Computed values

Sn2Pb5Si in R3m | PET-OMAD-S (machine-learned potential) | formation energy 0.26 eV/atom
ordered WSe1.5Te0.5 in P3m1, (0001) plane strained biaxially by -1% | PBE+D3(BJ) | volume 20.6 Å³/atom
Cd4SeTe3 in Cm, +2.4% biaxial strain in the (100) plane | Stillinger-Weber (force field) | volume 33.3 Å³/atom
BaHg2SnO5 in P3m1 | LAK (remark: doubtful) | density of states within about 0.2 eV of the Fermi level 0.050 states/eV per atom
FeCo3 in Pm-3m | DFT-PBE | lattice constant a 3.543 Å | density 8.686 g/cm³ | mean distance to the nearest neighbour 2.505 Å
Mg3MnO4 in Pm-3m, +2% biaxial strain in the (001) plane | DFT-PBEsol | volume 9.9 Å³/atom
ordered Cd0.8Mg0.2Te in R3m | AM05 | electron effective mass 0.08 m_e
Ti3NiSi4 in Pm, -0.75% uniaxial strain along [001] | DFT (LDA) | volume 13.4 Å³/atom
AlCl3 in C2/m, +1% uniaxial strain along [010], other dimensions held | PBE+D3(BJ) (remark: without LO-TO splitting) | highest zone-center phonon 438 cm-1
CaCuNiP2 in I-4m2, in the unit cell of CaAgNiP2 | BLYP | density of states within about 0.2 eV of the Fermi level 0.386 states/eV per atom
GdGaGe in P-6m2 | DFT-PBEsol | mean Fermi velocity 5.420 10⁵ m/s | largest spin moment on one atom 7.067 μB
SnSi2Ge3 in C222, -1% biaxial strain in the (001) plane | DFT-PBEsol | energy relative to the unstrained cell 1.945 meV/atom | mean in-plane stress, positive in tension -1.286 GPa
ordered MoS0.75Se0.75Te0.5 in Pm | PBE+D3(BJ) | volume 19.8 Å³/atom
ordered Ba0.5Sr0.5Cd2Sb2 in P2/m | DFT-r2SCAN | theoretical smallest direct gap 0.310 eV
AlNbAs2Br2, sheet, +0.8% equibiaxial in-plane strain | DFT-PBEsol (remark: doubtful) | electron affinity 4.99 eV
Fe2O3 in R-3c, -1% uniaxial strain along [11-20] | rigid-ion Morse (force field) | volume 9.5 Å³/atom [measured: unstrained Fe2O3 (R-3c): volume 10.06 Å³/atom (diffraction)]
NiCu2Zn in P4/mmm | DFT (LDA) | lowest optical phonon at the zone centre (negative if imaginary) 174.7 cm⁻¹
CoPtNi6Si4 in Pm, [010] axis strained uniaxially by +1.6% | DFT-PBE | longest distance from Co to its first shell of neighbours 2.838 Å | mean transverse strain -0.656 %
MnNiTi2O6 in R3 | DFT-PBEsol (remark: not the ground state) | magnetic moment 0.69 μB/atom
Co5Ni in P2/m, -1.5% biaxial strain in the (001) plane | DFT-PBEsol | density of states within about 0.2 eV of the Fermi level 1.073 states/eV per atom | spin polarisation near the Fermi level -71.08 % | largest spin moment on one atom 1.625 μB | mean in-plane stress, positive in tension -8.492 GPa
AuNiPdSn in P3m1, +2.4% (11-20) biaxial strain, out-of-plane dimension fixed | PBE+SOC | density of states within about 0.2 eV of the Fermi level 0.537 states/eV per atom | mean Fermi velocity 4.391 10⁵ m/s
Cd3Y2In3 in P-6m2, on the lattice of Mg3Y2In3 | DFT-PBEsol | mean distance to the nearest neighbour 3.005 Å | mean distance from the Cd site to its first shell of neighbours 3.264 Å
Ni5Pd3 in I4/mmm, +1% biaxial strain in the (001) plane, other dimensions held | DFT-PBE | density of states within about 0.2 eV of the Fermi level 1.698 states/eV per atom | spin polarisation near the Fermi level -81.01 % | largest spin moment on one atom 0.858 μB | energy relative to the unstrained cell 2.661 meV/atom | mean in-plane stress, positive in tension 3.696 GPa
KTlI2 in P-3m1 | PET-MAD-S 1.6 (machine-learned potential) | lowest optical phonon at the zone centre (negative if imaginary) 37.71 cm⁻¹
ordered AlP0.5As0.25Sb0.25 in Pmm2, uniaxially strained by +2% along [010], zero transverse strain | PBEsol0 | theoretical smallest direct gap 1.843 eV
SrZnAsF in P4/nmm | DFT-PBEsol (remark: doubtful) | hole mass (harmonic mean over directions) 0.338 m_e
ordered In0.5Ga0.5S0.5Se0.5, sheet, +3% equibiaxial in-plane strain | r2SCAN+D4 | energy relative to the unstrained cell 13.45 meV/atom | mean in-plane stress, positive in tension 2.273 N/m
ordered Bi2Se0.75Te0.25 in P3m1 | PBE+D3(BJ) | formation energy -0.15 eV/atom
Co2Al13Cd in Amm2, +1% biaxial strain in the (001) plane | WC | volume 16.0 Å³/atom
ordered Hg0.5Zn0.5S in P63mc | PET-OMat-S (machine-learned potential) | shear modulus (Hill average) 22.81 GPa | Young's modulus (Hill average) 60.39 GPa | elastic constant C11 83.63 GPa | elastic constant C12 42.97 GPa | elastic constant C13 38.51 GPa | elastic constant C33 109.2 GPa
2H-gallium antimonide | DFT-PBE (remark: without LO-TO splitting) | highest zone-center phonon 211 cm-1 [measured: GaSb (F-43m): highest zone-centre phonon 226 cm⁻¹ (by Raman scattering, on a bulk sample)]
CdMg4Se5 in I-4m2 | DFT-PBEsol | formation energy -1.08 eV/atom